DFT-r2SCAN predicts that PPd$_{4}$PtSn in P4/mmm has a formation energy of -0.53 eV/atom. r2SCAN+rVV10 predicts that BiCa$_{2}$I in P6$_{3}$/mmc has a formation energy of -1.35 eV/atom. r2SCAN+rVV10 gives As$_{2}$O$_{6}$Pd in P$\bar{3}$1m a formation energy of -1.16 eV/atom. As measured, BrK (B1, Fm-3m) has a formation enthalpy of -2.0407 eV/atom (298.15 K). DFT-r2SCAN gives B2 BrK a formation energy of -1.94 eV/atom. Measurements on DyH2 (Fm-3m) find a formation enthalpy of -52.7 kcal/mol, or -0.762 eV/atom (from dissociation pressures). DFT-r2SCAN gives DyH$_{2}$ in Fm$\bar{3}$m a formation energy of -0.80 eV/atom. DFT-r2SCAN gives K2Be3S4 in Ibam a formation energy of -1.31 eV/atom. DFT-r2SCAN predicts that GaHf$_{2}$N in P6$_{3}$/mmc has a formation energy of -1.22 eV/atom. r2SCAN+rVV10 predicts that Te$_{4}$TlY in P4/nbm has a formation energy of -0.82 eV/atom. r2SCANh predicts that Sr3H2(BH4)2F2 in C2/m has a formation energy of -1.15 eV/atom. DFT-r2SCAN predicts that B$_{3}$BiO$_{6}$ in P$\bar{3}$ (nonmagnetic calculation) has a formation energy of -2.25 eV/atom. r2SCAN+rVV10 predicts that MgO$_{3}$Te in Pnma has a formation energy of -1.92 eV/atom. r2SCAN+rVV10 predicts that AsBrGaZn in P6$_{3}$/mmc has a formation energy of -0.51 eV/atom. DFT-r2SCAN gives BRh$_{3}$Sn in Pm$\bar{3}$m a formation energy of -0.40 eV/atom. DFT-r2SCAN predicts that BOsPt$_{3}$ in R$\bar{3}$m has a formation energy of -0.07 eV/atom. DFT-HSE06 predicts that F$_{6}$SnZn in R$\bar{3}$ has a formation energy of -2.58 eV/atom. DFT-r2SCAN gives BiGe$_{12}$In$_{11}$O$_{42}$ in P$\bar{3}$m1 a formation energy of -1.82 eV/atom. DFT-PBE predicts that B$_{2}$BaRh$_{3}$ in P6/mmm has a formation energy of -0.43 eV/atom. DFT-r2SCAN predicts that Ca$_{2}$Ge$_{3}$Pt in Pmm2 has a formation energy of -0.77 eV/atom. DFT-r2SCAN predicts that O$_{6}$SrTa$_{2}$ in P$\bar{3}$1m has a formation energy of -3.27 eV/atom. DFT-r2SCAN gives Au$_{2}$O$_{2}$Sr in I4$_{1}$/amd a formation energy of -1.23 eV/atom. DFT-PBE gives Al$_{2}$Ge$_{2}$La in I4/mmm a formation energy of -0.41 eV/atom. DFT-PBEsol predicts that AlGaO$_{5}$Si in P$\bar{1}$ has a formation energy of -2.62 eV/atom. DFT-r2SCAN gives USiAs in P21/m a formation energy of -0.59 eV/atom. r2SCAN+rVV10 predicts that AlBaPo$_{5}$ScSr in Pnma has a formation energy of -1.20 eV/atom. In experiments on BiClS (Pnma), the formation enthalpy is -207.5 kJ/mol (powder, 298 K, decomposition pressure measurements). r2SCAN+rVV10 predicts that BiClS in P2$_{1}$/m has a formation energy of -0.82 eV/atom. r2SCAN+rVV10 predicts that vacancy-ordered double perovskite Cl$_{6}$Cs$_{2}$Te in Fm$\bar{3}$m has a formation energy of -1.61 eV/atom. DFT-r2SCAN predicts that Ag$_{2}$Br$_{10}$Ca$_{3}$K$_{2}$ in C2/m has a formation energy of -1.80 eV/atom. DFT-r2SCAN predicts that Au$_{2}$ThY in Amm2 has a formation energy of -0.83 eV/atom. Experimentally, Na2S (Fm-3m) has a formation enthalpy of -365 kJ/mol (298 K, thermochemical tables). DFT-r2SCAN gives anticotunnite Na$_{2}$S a formation energy of -1.24 eV/atom. DFT-r2SCAN predicts that CaH$_{3}$K in Pnma has a formation energy of -0.49 eV/atom. DFT-r2SCAN predicts that B$_{2}$Ru$_{3}$Th in P6/mmm has a formation energy of -0.55 eV/atom. rev-vdW-DF2 gives Cl$_{12}$MgPbZn$_{3}$ in P312 a formation energy of -1.25 eV/atom.